Computed values

| Compound | Space group | System | Method | Remark | Result | experiment |
|---|---|---|---|---|---|---|
| PbSi2Ge3 | C2221 | - | hybrid DFT (HSE06) | - | calculated electronic band gap 0.58 eV | - |
| CuAg5Mg2 | Pbam | Au_Mg center, 1 of 8 replaced | DFT-PBEsol | - | electronic density of states near the Fermi level (within about 0.4 eV) 0.280 states/eV per atom | - |
| ZrHfCa2Sb4 | P2/m | V_Ca (q = 0) center (site 1 of 2), supercell size: 32 atoms | HISS | - | electronic density of states near the Fermi level (within about 0.4 eV) 0.176 states/eV per atom | - |
| AuCu5Sn3Bi3 | P3m1 | neutral Au interstitial, 36-atom cell, from the pure elements | DFT-PBEsol | - | defect formation energy -0.03 eV | - |
| tetragonal AlPt3 | P4/mbm | Nb_Pt center (site 3 of 3), 1 of 24 replaced | DFT (r2SCAN) | - | cell parameter a 5.459 Å; length of lattice vector c 7.992 Å; relative change in mean atomic volume 0.967 % | - |
| Ga2SeSTe | Cc | - | SG4 | - | electron effective mass 0.35 mₑ | - |
| V2AgScO7 | C2 | W_V center, 1 of 6 replaced | MS0 | doubtful: it includes the strain energy of another functional's geometry | substitutional energy 2.03 eV | - |
| Zn5Au2Co (100) | I4/mmm | thickness t = 5.9 Å | HSEsol | doubtful: it includes the strain energy of another functional's geometry | surface energy σ 1.34 J/m^2 | - |
| CaRuB | P4/nmm | (101) surface, 10.6 Å film | DFT (LDA) | - | work function φ 3.63 eV | - |
| MgCaSr | P-1 | - | DFT-PBEsol | - | electronic density of states near the Fermi level (within about 0.4 eV) 1.126 states/eV per atom | - |
| PuPt2 | Fd-3m | neutral Pt vacancy, 24-atom cell, Pt-rich | MACE-MPA-0 (machine-learned potential) | - | defect formation energy 2.10 eV | - |
| RuCeSi3 (100) | I4mm | thickness t = 6.2 Å | r2SCAN+SOC | - | calculated electronic band gap 0.00 eV | bulk RuCeSi3 (I4mm): band gap = 0 eV (a metal, no gap) |
| TiHf3S8 | P2 | Bi_Hf center (site 2 of 3), 1 of 6 replaced | hybrid DFT (HSE06) | - | calculated largest eigenvalue gap in the neighborhood of the Fermi level 1.471 eV; calculated highest occupied to lowest unoccupied eigenvalue gap 0.000 eV | - |
| NbHf5B4 | P4/m | - | DFT (LDA) | doubtful: it includes the strain energy of another functional's geometry | Nb3B2–Hf3B2 mixing energy (P4/mbm endmembers as reference) -6.660 meV/atom | - |
| Ga2In2Ca | I4/mmm | V_In (q = 0) center, pure-element reservoirs, 25-atom supercell | DFT (r2SCAN) | - | defect formation energy 0.40 eV | - |
| Zr3Nb2Sn3 | P63/mcm | In substituting for Sn, 1 in 12 | DFT (r2SCAN) | - | electronic density of states near the Fermi level (within about 0.4 eV) 0.627 states/eV per atom | - |
| AlCo2YC | Cmcm | Cu_Co center, 1 of 12 replaced | hybrid DFT (HSE06) | - | substitutional energy 0.06 eV | - |
| In4AuPd3Ba2 | C222 | La_Ba center, 1 of 6 replaced | MS-PBEl | doubtful: it includes the strain energy of another functional's geometry | substitutional energy -0.33 eV | - |
| Al7P6As | Imm2 | - | DSH | - | calculated largest eigenvalue gap in the neighborhood of the Fermi level 2.379 eV; calculated highest occupied to lowest unoccupied eigenvalue gap 2.379 eV | - |
| α-germanium selenide | Pnma | Zn_Ge center, 1 of 16 replaced | hybrid DFT (HSE06) | doubtful: it includes the strain energy of another functional's geometry | substitutional energy -0.56 eV | - |
| CdMgS2 (010) | Cm | thickness t = 6.1 Å | TASK | - | VBM depth below vacuum 6.26 eV | - |
| Zr2PdSi2 | Immm | (100) surface, 3.8 Å film | hybrid DFT (HSE06) | - | calculated electronic band gap 0.00 eV | - |
| MgRhNiIn | F-43m | neutral Mg vacancy, 32-atom cell | DFT (r2SCAN) | - | mean outward displacement of first-shell atoms from the defect site -0.010 Å; largest atomic shift in the host crystal 0.045 Å | - |
| MnGeN2 | Pna21 | Sb substituting for Ge, 1 in 8 | r2SCAN+rVV10 | - | cell spin magnetic moment 0.969 μ_B; highest spin magnetic moment among all atomic sites 4.080 μ_B | - |
| MoTa3Si2 (110) | Fmm2 | thickness t = 6.5 Å | HSE12s+SOC | doubtful: it includes the strain energy of another functional's geometry | surface energy σ 2.72 J/m^2 | - |
| Rh2Ir3 | I4/mmm | V_Rh (q = 0) center, 25-site supercell, μ_Rh at the Rh-rich limit | optB88-vdW | doubtful: it includes the strain energy of another functional's geometry | defect formation energy 1.76 eV | - |
| Sr2AsI | R-3m | - | hybrid DFT (HSE06) | - | cell parameter a 4.618 Å; length of lattice vector c 23.60 Å; calculated density 4.311 g/cm^3; average nearest-neighbor distance 3.207 Å; shortest nearest-neighbor distance 3.085 Å | - |
| SnAu2U | R-3m | Al_Sn center, 1 of 8 replaced | DFT-PBEsol | - | substitutional energy -0.13 eV | - |
| NbSr6O8 | I4/mmm | N_O center (6-fold site), 1 of 16 replaced | r2SCAN+D3(BJ) | - | substitutional energy 3.23 eV | - |
| Rh3ScY2 (100) | Cmmm | thickness t = 9.4 Å | HISS | doubtful: it includes the strain energy of another functional's geometry | surface energy σ 1.54 J/m^2 | - |
| ZnNi2Y3 | P4/mmm | - | HISS | - | electronic density of states near the Fermi level (within about 0.2 eV) 0.562 states/eV per atom | - |
| SnGe (10-10) | P63mc | d_slab = 7.5 Å, hydrogen termination | DFT-PBEsol | - | calculated electronic band gap 0.77 eV | - |